Simulation summary

* Au7Ag2 (P-31m): r2SCAN+SOC density of states N(E) averaged over approximately E_F ± 0.4 eV 0.273 states/eV per atom
* Pt4Ni4Ga (I4/mmm), (100) facet, film 7.8 angstroms in thickness: PBEsol E_surf 2.52 J/m2
* InSn2, (001) film, about 7 Å thick: PBEsol+SOC WF 4.05 eV
* K2OsBr6 (C2/m), (001) facet, film 11.9 angstroms in thickness: optPBE-vdW (remark: doubtful: it includes the strain energy of another functional's geometry) E_surf 0.18 J/m2
* Al3PSb2 (Pm): DD-RSH-CAM computed max. energy gap near E_F 1.295 eV, computed energy gap between occupied and unoccupied states 1.295 eV
* RbLi2InCl6 (R-3): r2SCAN+rVV10 average electron effective mass 0.83 m_0
* Fe5Co3Pt2 (P4/mmm), (110) surface, 7.7 Å film: HSE06 density of states N(E) averaged over approximately E_F ± 0.2 eV 0.167 states/eV per atom, max. atomic spin moment m_s 3.556 μ_B
* MgRh2Ni (I-4m2), (100) facet, film 7.5 angstroms in thickness: HSE06 (remark: doubtful: it includes the strain energy of another functional's geometry) E_surf 1.85 J/m2
* Ca2Ag3AlSn4 (C222), germanium on the tin site (site 3 of 3), on 1 of 12 sublattice sites: PBEsol ΔE_sub -0.08 eV
* InBi (P4/nmm), magnesium on the indium site, on 1 of 16 sublattice sites: LDA (remark: doubtful) density of states N(E) averaged over approximately E_F ± 0.4 eV 0.366 states/eV per atom
* MgHfPtZn (F-43m), (110) facet, film 9.1 angstroms in thickness: PBEsol WF 4.16 eV
* Hf5PtZn4 (P4/mmm), (101) surface, 12.9 Å film: r2SCAN E_surf 1.96 J/m2
* Y5Pd4Ga (P4/mmm), (110) facet, film 4.9 angstroms in thickness: PBEsol E_surf 1.11 J/m2
* WMoS2Se2, sheet: r2SCAN (remark: doubtful) VBM depth below vacuum 5.38 eV
* NiAlGe (F-43m), (110) facet, film 3.9 angstroms in thickness: HSE06 density of states N(E) averaged over approximately E_F ± 0.2 eV 0.309 states/eV per atom
* Pd5Au (Cmmm), (100) facet, film 7.8 angstroms in thickness: SG4 (remark: doubtful: it includes the strain energy of another functional's geometry) E_surf 1.85 J/m2
* Zr2TiSiO8 (Cmm2), niobium on the zirconium site (site 1 of 2), on 1 of 8 sublattice sites: PBEsol net μ_spin per cell 1 μ_B, max. atomic spin moment m_s 0.367 μ_B
* CuBiSe2 (Pnma), arsenic on the selenium site (4-fold site), on 1 of 16 sublattice sites: r2SCAN ΔE_sub 1.04 eV
* D019 MoCo3 (P6_3/mmc), aluminum on the molybdenum site, on 1 of 6 sublattice sites: r2SCAN cell parameter a 5.050 Å, unit-cell edge length c 4.061 Å, ⟨d_NN⟩ (dopant site, 12-fold coordination) 2.527 Å, per-atom volume change ΔV/V_0 -1.156 %
* MnRh2Ga (Fm-3m), (110) surface, 10.6 Å film: HISS density of states N(E) averaged over approximately E_F ± 0.2 eV 0.211 states/eV per atom, spin polarization around the Fermi energy -25.42 %, max. atomic spin moment m_s 4.474 μ_B
* Pb5SnSe6 (P-3m1), neutral lead vacancy defect (site 1 of 3), 36-atom simulation cell, with respect to the elemental phases: PBEsol E_f 1.71 eV
* SnSi2Ge3 (Cmc2_1): WC density of states N(E) averaged over approximately E_F ± 0.4 eV 0.132 states/eV per atom
* delafossite YCuO2 (R-3m), (10-10) facet, film 5.1 angstroms in thickness: LDA computed band-gap energy 0.00 eV [measured: bulk YCuO2 (phase not stated): optical gap 3.5 eV]
* Li2SiO3 (Cmc21): r2SCAN cell parameter a 9.351 Å, cell length b 5.353 Å, unit-cell edge length c 4.656 Å, crystallographic density D_x 2.564 g/cm3, average nearest-neighbour interatomic distance 1.718 Å, min. internuclear distance 1.596 Å [measured: a = 9.394, b = 5.404, c = 4.649 Å (298 K, diffraction, on the paper's own axes), density 2.52 g/cm³ (298 K)]
* Sr5Cu3 (Fmmm), neutral strontium vacancy defect (4-fold site), cell size N_atoms = 32: r2SCAN density of states N(E) averaged over approximately E_F ± 0.4 eV 0.673 states/eV per atom
* Ga4Al2P3As3 (P-4m2): GFN1-xTB (tight binding) VRH shear modulus G 32.55 GPa, isotropic Young's modulus in the Voigt–Reuss–Hill (VRH) scheme 82.33 GPa, c11 109.4 GPa, c12 25.32 GPa, c13 42.29 GPa, c33 86.77 GPa
* CoVO4 (Cmcm): PBEsol V/N 10.5 Å^3/atom
* Co4Pt5Zn (P4/mmm): PBEsol+DMFT highest long-lived on-site d-electron moment in the paramagnetic (PM) phase 1.360 μ_B, largest equal-time local magnetic moment of any d shell 1.835 μ_B
* HfGa2-type TiAl2, magnesium on the titanium site, dopant: Mg, 12.5%: HSE06 density of states N(E) averaged over approximately E_F ± 0.4 eV 0.322 states/eV per atom
* ZrTi2In5 (I4/mmm), neutral Ti vacancy, 32-atom cell: r2SCAN+SOC density of states N(E) averaged over approximately E_F ± 0.4 eV 0.522 states/eV per atom
* D019 WIr3 (P6_3/mmc), (10-11) facet, film 16.1 angstroms in thickness: r2SCAN density of states N(E) averaged over approximately E_F ± 0.2 eV 0.690 states/eV per atom
* Ti3Sb (Pm-3m), (311) facet, film 12.4 angstroms in thickness: SG4 WF 3.66 eV